Simulation summary

orthorhombic CrN (space group Pmmn, #59) by PBEsol -> calculated band gap 0.00 eV
LaYSiS5 (space group P2_1/c, #14) by r²SCAN+rVV10 -> magnetic moment 0.00 μB/atom
Mn-Co compound MnCo3 (space group Immm, #71), (010) surface by r²SCAN -> surface energy 2.40 J/m2
TiCu4As2P2 (space group R-3m, #166) by r²SCAN+rVV10 -> formation energy -0.30 eV/atom
YbSiBr6 (space group P-3, #147) by r²SCAN+rVV10 (remark: the magnetic order is undecided) -> magnetic moment 0.05 μB/atom
Ni2FeNbO6 (space group R3) by r²SCAN+U -> volume 10.5 Å³/atom
B20 CoSi by PBEsol -> bulk modulus 242 GPa [observed: bulk modulus = 207 GPa]
Y-Pt-Sn compound YPtSn (space group Pnma, #62), (010) surface by r²SCAN -> work function 3.99 eV
trirutile Ta2VO6 by r²SCAN+U -> volume 11.6 Å³/atom [observed: volume = 11.05 Å³/atom (diffraction)]
ordered Co2Ge0.5Si0.5 (space group Pbam, #55) by PBEsol -> density 8.70 g/cm³, energy above competing phases 38 meV/atom, states at Fermi level 0.84 per eV per atom
sodium titanium niobium telluride Na2Ti2NbTe5 (space group Pmm2, #25), (021) surface by r²SCAN -> surface energy 0.44 J/m2
Nb-Mn compound Nb2Mn (space group I4/mcm, #140) by r²SCAN -> bulk modulus 161 GPa
SrAlSbO4 (space group P-1) by r²SCAN -> volume 14.7 Å³/atom
manganese tantalum niobium sulfide MnTaNb2S6 (space group Cmc2_1, #36) by r²SCAN+rVV10 -> volume 19.5 Å³/atom
VP (space group I41md), (114) surface by r²SCAN -> surface energy 2.22 J/m2
K3MnGa2O6(OH)4 (space group P1, #1) by HSE06 -> calculated least direct gap 1.97 eV, calculated band gap with spin-orbit coupling 1.97 eV